DFT results

| compound | space group | theory | remark | formation energy per atom [eV atom⁻¹] | expt. |
|---|---|---|---|---|---|
| MgY2HfO6 | R-3 | PBEsol | - | -3.44 | - |
| HfSnPt₂Te₈ | P2/m, No. 10 | r²SCAN+rVV10 | - | -0.43 | - |
| Pb₃Zn₂S₂Te₃ | Imm2, No. 44 | r²SCAN+SOC | doubtful: it includes the strain energy of another functional's geometry | -0.36 | - |
| Y₂ScAlO₆ | C2/m, No. 12 | PBEsol | - | -3.47 | - |
| Ag₅SbO₄S | P4/nmm, No. 129 | SevenNet-l3i5 (machine-learned potential) | - | -0.42 | - |
| In₂B₂Al₃As₇ | R3m, No. 160 | TM | - | 0.01 | - |
| Mo₂ReS₄Se₂ | P3m1, No. 156 | rVV10 | - | -0.64 | - |
| ZrNb₂WS₈ | P3m1, No. 156 | rev-vdW-DF2 | - | -1.18 | - |
| Hf3PtS7Se | P3m1 | SCAN | doubtful: it includes the strain energy of another functional's geometry | -1.45 | - |
| Hf₃Ta₂N₅ | C2/m, No. 12 | LAK | doubtful: it includes the strain energy of another functional's geometry | -1.44 | - |
| SrGeF6 | Fm-3m | PBEsol | - | -3.07 | - |
| Sc₅RuAg₄ | P4/mmm, No. 123 | PET-OMat-S (machine-learned potential) | - | -0.37 | - |
| LiAgHgSiSe4 | Pc | PBEsol | - | -0.48 | - |
| CoSnH₆ | R3̄, No. 148 | PBEsol | - | 0.19 | - |
| ScHf₂As | Cmcm, No. 63 | MACE-MPA-0 (machine-learned potential) | - | -0.63 | - |
| silicon disulfide | P6₃/mmc, No. 194 | rev-vdW-DF2 | - | -0.24 | SiS2 (Ibam): formation enthalpy = -250 kJ/mol (298 K, thermochemical tables) |